{"compound": "cubic scandium copper sulfide (Sc5CuS8)", "space_group": "F-43m, No. 216", "method": "HSE06", "calculated smallest direct gap [eV]": 2.120}
{"compound": "orthorhombic HfTi2V6Mn3 intermetallic", "space_group": "Immm, No. 71", "system": "-2.4% (001) biaxial strain", "method": "HSE06", "calculated bandgap [eV]": 0.00}
{"compound": "hexagonal Ti4GaSn intermetallic", "space_group": "P-6m2, No. 187", "system": "-4.5% (11-20) biaxial strain, out-of-plane dimension fixed", "method": "r²SCAN+SOC", "DOS within ~0.2 eV of E_F [states/eV per atom]": 0.835, "total energy per atom referenced to zero strain [meV/atom]": 71.80, "average in-plane stress (tensile positive) [GPa]": -16.69}
{"compound": "triclinic AlOPS3", "space_group": "P1, No. 1", "method": "B3PW91", "calculated smallest direct gap [eV]": 4.638}
{"compound": "Mg2CdZn2O5", "space_group": "I-4m2", "method": "optB86b-vdW", "enthalpy of formation [eV/atom]": -1.99}
{"compound": "TaN", "space_group": "P-62m", "method": "SG4", "softest optical mode frequency at q = 0 (negative if unstable) [cm-1]": 148.2}
{"compound": "monoclinic Mo2SSe2Te", "space_group": "Pm, No. 6", "system": "-1% (001) biaxial strain", "method": "HSE06+D3", "softest optical mode frequency at q = 0 (negative if unstable) [cm-1]": 111.1}
{"compound": "tetragonal BaSr2Cd intermetallic", "space_group": "I4/mmm, No. 139", "system": "cell parameters taken from BaSr2Zn", "method": "r²SCAN+SOC", "calculated bandgap [eV]": 0.00}
{"compound": "monoclinic cesium silver gold selenide (CsAgAu2Se2)", "space_group": "C2/m, No. 12", "method": "r2SCAN", "hole conductivity effective mass (directional harmonic mean) [m0]": 0.493}
{"compound": "SrGa4O7", "space_group": "C2/c", "method": "HSE06", "minimum distance from O to its nearest neighbors [Å]": 1.799, "longest O–X distance (X = first-shell neighbor) [Å]": 1.887}
{"compound": "cubic nickel platinum germanide (NiPtGe)", "space_group": "F-43m, No. 216", "method": "PET-OMat-S (machine-learned potential)", "enthalpy of formation [eV/atom]": -0.29}
{"compound": "orthorhombic ordered GaP0.8Sb0.2", "space_group": "Imm2, No. 44", "method": "GFN1-xTB (tight binding)", "incompressibility [GPa]": 66}
{"compound": "tetragonal Fe5NiGa2 intermetallic", "space_group": "I4/mmm, No. 139", "system": "-1% (100) biaxial strain", "method": "CHGNet 0.3.0 (machine-learned potential)", "softest optical mode frequency at q = 0 (negative if unstable) [cm-1]": -72.32}
{"compound": "rhombohedral ordered HgSe0.5Te0.5", "space_group": "R3m, No. 160", "method": "PET-MAD-S 1.6 (machine-learned potential)", "remark": "without LO-TO splitting", "ω_max(Γ) [cm-1]": 170}
{"compound": "cubic Zr2MoAu intermetallic", "space_group": "Fm-3m, No. 225", "system": "+2% (001) biaxial strain", "method": "r2SCAN", "DOS within ~0.2 eV of E_F [states/eV per atom]": 0.793, "⟨v_F⟩ [10⁵ m/s]": 4.024, "total energy per atom referenced to zero strain [meV/atom]": 8.553, "average in-plane stress (tensile positive) [GPa]": 3.749}
{"compound": "monoclinic CaZn2GaAl intermetallic", "space_group": "C2, No. 5", "method": "LDA", "DOS within ~0.4 eV of E_F [states/eV per atom]": 0.343}
{"compound": "triclinic ZrTi4Mn intermetallic", "space_group": "P-1, No. 2", "method": "SCAN+rVV10", "DOS within ~0.4 eV of E_F [states/eV per atom]": 0.895}
{"compound": "Sr3GeO", "space_group": "Imma", "expt.": "Sr3GeO (Pnma): volume 25.73 Å³/atom (diffraction)", "method": "HSEsol+SOC", "volume [Å³/atom]": 24.9}
{"compound": "tetragonal ordered Si2.5Ge0.5C2", "space_group": "I-4, No. 82", "method": "PBEsol", "remark": "doubtful", "hole conductivity effective mass (directional harmonic mean) [m0]": 0.691}
{"compound": "tetragonal ordered Zn0.2Hg0.8Se", "space_group": "I-4, No. 82", "method": "MACE-MPA-0 (machine-learned potential)", "softest optical mode frequency at q = 0 (negative if unstable) [cm-1]": 20.84}
{"compound": "Zr2AlB6", "space_group": "R-3m", "method": "LDA", "DOS within ~0.4 eV of E_F [states/eV per atom]": 0.162, "formation energy referenced to the P6/mmm phases of ZrB2 and AlB2 [meV/atom]": 59.21}
{"compound": "MoZn8", "space_group": "I4/mmm", "method": "HSE06", "DOS within ~0.2 eV of E_F [states/eV per atom]": 0.277}
{"compound": "orthorhombic AuAg2In intermetallic", "space_group": "Pmmm, No. 47", "method": "PBEsol", "DOS within ~0.2 eV of E_F [states/eV per atom]": 0.281, "⟨v_F⟩ [10⁵ m/s]": 12.36, "VRH shear modulus G [GPa]": 25.68, "polycrystalline Young's modulus (Hill) [GPa]": 71.73, "elastic modulus C11 [GPa]": 137.3, "elastic modulus C12 [GPa]": 120.5}
{"compound": "Mg3IrNi2In3", "space_group": "P-62m", "method": "PBEsol", "volume [Å³/atom]": 16.8}